HSE predicts that K3RbNi2O4 (Amm2, no. 38) has a computed bandgap of 3.7 eV.

GGA-PBEsol predicts that a neutral As-on-Ga antisite (next to 4 Sb) in InGa2AsSb2 (P3m1) (24-atom cell, from the pure elements) (remark: doubtful) has a formation enthalpy of 1.3 eV.

SevenNet-0+D3(BJ) (machine-learned potential) gives Ga4AlAs5 (Cm, no. 8) a bulk modulus B_0 of 66 GPa.

In the lab, GaP (P63mc) shows a band gap of 2.19 eV (nanostructure, film, 10 K, photoluminescence excitation). HSE06@PBE gives the (10-10) 2H-GaP surface (6.7 Å film) a computed smallest direct gap of 2.371 eV.

TPSS predicts that TiVO4 (I-4m2, no. 119) has a computed bandgap of 0.0 eV.

PET-OMAD-S (machine-learned potential) predicts that B3C6PN2 (P1, no. 1) has an arithmetic mean of the Voigt and Reuss shear moduli of 331.3 GPa, a Hill-averaged Young's modulus of 740.5 GPa, a highest Gamma-point phonon wavenumber of the calculated cell of 1165 cm^-1 and a ΔE_mix vs. Pmm2 BC2N and Pmm2 BC2P of 109.5 meV/atom.

GGA-PBEsol predicts that the (010) GaAlN2 surface (Cm, no. 8) (7.9 Å film) (remark: doubtful: it includes the strain energy of another functional's geometry) has an E_surf of 2.2 J m⁻².

PET-OMAD-S (machine-learned potential) gives the (100) InGaAlSb3 surface (Imm2, no. 44) (8.9 Å film) an E_surf of 0.5 J m⁻².

GGA-PBE predicts that an ultrathin sheet of Bi2Sb2SeTe5 (remark: doubtful) has an ionization energy of 5.1 eV.

GGA-PBEsol gives the (001) NbW2 surface (I4/mmm, no. 139) (14.5 Å film) a density of states within about 0.2 eV of the Fermi energy of 1.182 states/eV per atom.

r²SCAN+D3(BJ) predicts that the (100) surface of Sc2S2Se (I-4m2) (3.8 Å film) has an ionization energy of 6.1 eV.

GGA-PBEsol predicts that gallium on the tin site in Hf2CSn MAX phase (1 in 8) has a density of states within about 0.4 eV of the Fermi energy of 0.330 states/eV per atom.

DFT-LDA predicts that a (001) slab of KF (about 14 Å thick, with Ag for the outermost K) has an ionization energy of 6.5 eV.

MACE-MPA-0 (machine-learned potential) gives Hf4AlNbC6 (C2) a bulk modulus B_0 of 254 GPa.

PBEsol+D3(BJ) gives an ultrathin sheet of 2H-CdI2 (P-3m1, no. 164) (1 layer) a ΔH_f of -0.9 eV per atom.

GGA-PBEsol gives gallium on the lead site in scotlandite (PbSO3) (1 in 6) (remark: doubtful) a maximum local spin moment of 0.422 μ_B.

GGA-PBE predicts that Ru4Co2CuNiAl4 (C2/m, no. 12) has a ΔH_f of -0.3 eV per atom.

revPBE predicts that AlGa (P4/mmm, no. 123) (remark: doubtful: it includes the strain energy of another functional's geometry) has an enthalpy of mixing ΔH_mix with respect to pure Fm-3m aluminum and Fm-3m gallium of 42.14 meV/atom.

HSE predicts that the (010) surface of Ga3PAs2 (Imm2) (6.0 Å film) has an ionization energy of 5.6 eV.

r²SCAN gives CuAl3 (Pm-3m, no. 221) a density of states within about 0.2 eV of the Fermi energy of 0.341 states/eV per atom and an average band velocity magnitude at E_F of 13.27 10⁵ m/s.

LAK gives a neutral Al vacancy in fluorite-type PtAl2 (Fm-3m) (48-atom cell) a density of states within about 0.4 eV of the Fermi energy of 0.367 states/eV per atom.

r²SCAN gives a neutral tin-on-germanium antisite in SnSiGe2 (P-4m2, no. 115) (32-atom cell, from the pure elements) a formation enthalpy of 0.3 eV.

GGA-PBE gives YScSi2O7 (C2, no. 5) a lattice parameter along the a axis of 6.750 Å, a lattice parameter b of 8.776 Å and a c-axis length of 4.735 Å.

GGA-PBE predicts that a neutral vacancy on the silicon sublattice in A15 Nb3Si (Pm-3n, no. 223) (32-atom cell) has a mean radial shift ⟨Δr⟩ of the defect's first neighbours (negative if inward) of 0.041 Å and a maximum change in position of a host atom of 0.044 Å.

DFT-LDA predicts that the (111) AuSn2 surface (Fm-3m, no. 225) (15.3 Å film) (remark: doubtful) has a density of states within about 0.2 eV of the Fermi energy of 0.538 states/eV per atom.

When CoFe0.5Al0.5 (Pm-3m) is measured, the ordered moment is 2.68 μB (film, 10 nm, for Fe, 300 K, XMCD sum rules). DFT-LDA gives AlFeCo2 (P4/mmm, no. 123) a density of states within about 0.4 eV of the Fermi energy of 0.680 states/eV per atom, an electron spin polarization in an energy window around E_F of -17.04 % and a maximum local spin moment of 2.603 μ_B.

r²SCAN gives an ultrathin sheet of 3R-Nb2CS2 (1 layer) a density of states within about 0.2 eV of the Fermi energy of 0.301 states/eV per atom.

HSE06@PBE predicts that antimony on the sulfur site in Cd2SSe (P3m1, no. 156) (1 in 9) (remark: doubtful) has a computed largest spacing between adjacent energy levels near the Fermi level of 0.599 eV.

GGA-PBE gives the (010) HfTiN surface (Cmmm, no. 65) (15.1 Å film) a work function Φ of 3.6 eV.

Measurements on Cu3TaS4 (P-43m) find an optical gap of 2.7 eV (at an unstated temperature, by optical absorption). WC gives sulvanite-type Cu3TaS4 (P-43m, no. 215) a computed largest spacing between adjacent energy levels near the Fermi level of 1.898 eV and a computed highest occupied to lowest unoccupied eigenvalue gap of 1.898 eV.

r²SCAN gives a (100) slab of SiO2 (about 8 Å thick, with S for the outermost O) an EA of 3.6 eV.

LDA+U predicts that SnPbZrTiO6 (Pmm2, no. 25) (remark: doubtful: the cell and its end members may not have kept one structure) has a ΔE_mix vs. P4mm Pb2ZrTiO6 and P4mm Sn2ZrTiO6 of 0.824 meV/atom.